DFT results

Q: What does PBEsol give for monoclinic Bi2Sr2O2S3 (C2/m)?
A: The static dielectric constant κ is 38.1.

Task: estimate the DD-r2SCANH result for triclinic TlScLi2S2Se2 (P1) (uniaxial strain ε = -0.75% along [010]).
Answer: calculated min. direct gap 3.341 eV

Task: estimate the PBEsol result for trigonal AlGaBAs3 (P3m1) (remark: doubtful: the gap is so narrow that the bands may be inverted).
Answer: reciprocal of the direction-averaged inverse hole effective mass 0.140 m₀

Q: What does mBEEF give for Co3Ge (Pm-3m)?
A: The density of states within about 0.2 eV of the Fermi energy is 1.269 states/eV per atom, the avg. Fermi velocity vF is 2.452 10⁵ m/s, the spin polarization near EF is -59.77 % and the largest on-site spin moment is 1.648 Bohr magnetons.

Task: estimate the LDA result for cubic ReTa (Pm-3m) (in the TaMn lattice).
Answer: density of states within about 0.2 eV of the Fermi energy 0.226 states/eV per atom and avg. Fermi velocity vF 10.40 10⁵ m/s

Q: What does LDA give for α-MoO3 (Pnma)?
A: The calculated min. direct gap is 2.205 eV.
Experiment gives MoO3 (orthorhombic alpha-MoO3, Pnma) a smallest direct gap of 3.2 eV (nanostructure, diffuse reflectance spectroscopy).

Task: estimate the PET-OMat-S+D3(BJ) (machine-learned potential) result for chalcopyrite ZnGeN2.
Answer: lowest optical phonon frequency at Γ (imaginary shown as negative) 163.9 cm-1

Q: What does PBEsol give for rhombohedral TiAl2MgO6 (R-3)?
A: The B0 is 141 GPa.

Task: estimate the HSE06 result for tetragonal Cd4SeSPo2 (I-4).
Answer: calculated VBM–CBM gap 0.66 eV

Task: estimate the LDA result for monoclinic Bi3Mg2As (C2).
Answer: heat of formation -0.12 eV atom⁻¹

Q: What does PBEsol+D3(BJ)+SOC give for B3 BeTe (uniaxial strain ε = -1.5% along [110])?
A: The elastic strain energy is 1.706 meV/atom and the stress along the uniaxial loading direction (positive for tension) is -1.708 GPa.

Q: What does PBEsol give for trigonal AlGa5P5As (P3m1)?
A: The heat of formation is -0.40 eV atom⁻¹.